VCo5Al2 [R-3m] | HISS (remark: doubtful: the run may have ended in a false, metastable or unconverged electronic or spin state) | net moment: 0.32 μB per atom
ScIrCoGe [F-43m] | r2SCAN+rVV10 | net moment: 0.26 μB per atom
LaNi2TaO6 [R3] | GGA-PBEsol | net moment: 0.00 μB per atom
YTiH₆ [Fm-3m] | SCAN+rVV10 | net moment: 0.12 μB per atom
GeCu2O4 [C2/c], -1% biaxial strain in the (110) plane | GGA-PBEsol (remark: doubtful: it relaxed to a cell whose proportions differ from the given one's by over 8%) | net moment: 0.00 μB per atom
LiFe₃C [Pm-3m] | AM05 | net moment: 1.01 μB per atom
V₃Mn₅Co₃Zn [P3m1], on the lattice of Nb3Mn5Co3Zn | r²SCAN (remark: doubtful: the cells may be in different spin or electronic states, so their differences needn't come from the stated change) | net moment: 0.48 μB per atom
ZrCrAl₆ [P4/mmm] | r²SCAN | net moment: 0.31 μB per atom
Co₄Ni₃Pt [P2/m] | SCAN+rVV10 | net moment: 1.24 μB per atom
FeAgO₄ [I-4] | DFT-LDA | net moment: 0.15 μB per atom
BaMnO₃ [P-3m1] | r²SCAN (remark: not the ground state) | net moment: 0.60 μB per atom
NpAl₂ [Fd-3m] | r²SCAN | net moment: 1.45 μB per atom [experiment: saturation moment per atom 0.4033 μB (bulk magnetization)]
VSi2C3 [Cmc21], on the lattice of MoSi2C3 | HSE | net moment: 0.17 μB per atom
CdMnS₂ [R3m] | GGA-PBEsol (remark: not the ground state) | net moment: 1.25 μB per atom
MnNi₅ [Cmmm] | r²SCAN | net moment: 1.14 μB per atom
HfTaNb₂Ni₄Si₈ [I4mm], spins ferromagnetic | OFR2 | net moment: 0.11 μB per atom
Fe₁₀CoNi [P-1] | GGA-PBEsol | net moment: 2.23 μB per atom
Ca₄Co₃Ir₃Pb₂ [R-3m] | TASK | net moment: 0.37 μB per atom
Gadox (Gd₂O₂S), +2.25% biaxial strain in the (11-20) plane | HSE03 | net moment: 2.80 μB per atom
MnFe₄Pt₃ [Pm], -2% biaxial strain in the (001) plane | GGA-PBEsol | net moment: 0.00 μB per atom
TiCoGe [P-62m] | GGA-PBEsol | net moment: 0.04 μB per atom
Sr₆FeCoC₈ [P-1] | HSE | net moment: 0.12 μB per atom
LaMoO₄ [C2/c] | vdW-DF2 | net moment: 0.17 μB per atom
Sr₂NiTaO₆ [Fm-3m], spins ferromagnetic | optB88-vdW | net moment: 0.10 μB per atom